PET-MAD-S 1.6 (machine-learned potential) run on CrB-type ScSi finished: E_form = -0.87 eV per atom
r²SCAN run on SiSe₂ (space group #122) (remark: doubtful: it includes the strain energy of another functional's geometry) finished: E_form = -0.50 eV per atom [expt.: SiSe2 (phase not stated): formation enthalpy -177.6 kJ/mol (single crystal, 298.15 K, fluorine combustion calorimetry)]
rev-vdW-DF2 run on Ti₄CN₃ (space group #12) (remark: doubtful: it includes the strain energy of another functional's geometry) finished: E_form = -1.71 eV per atom
LDA run on HfZr4O10 (space group I4/m) (remark: doubtful: it includes the strain energy of another functional's geometry) finished: E_form = -3.85 eV per atom
r2SCAN+D3(BJ) run on ZrTiP2Cl2 (space group Pm), sheet, 1 layer finished: E_form = -1.18 eV per atom
PBEsol run on BaSb₂O₆ (space group #162) (remark: doubtful: it includes the strain energy of another functional's geometry) finished: E_form = -2.00 eV per atom
PBEsol run on SnSi₂O₆ (space group #5) finished: E_form = -2.37 eV per atom
r²SCAN run on NiRu₃Si₈ (space group #221) finished: E_form = -0.31 eV per atom
RPBE run on IrPdSi₂ (space group #31) (remark: doubtful: it includes the strain energy of another functional's geometry) finished: E_form = -0.57 eV per atom
WC run on karrooite (MgTi₂O₅) (space group #63) (remark: doubtful: it includes the strain energy of another functional's geometry) finished: E_form = -3.14 eV per atom [expt.: formation enthalpy -2509 kJ/mol (298 K, NIST-JANAF thermochemical tables)]
PBEsol run on FeB-type TiSi (space group #62) (remark: doubtful: it includes the strain energy of another functional's geometry) finished: E_form = -0.85 eV per atom [expt.: formation enthalpy -39.2 kcal/mol (orthorhombic)]
optB88-vdW run on Pd₆GeSi₂ (space group #189) (remark: doubtful: it includes the strain energy of another functional's geometry) finished: E_form = -0.48 eV per atom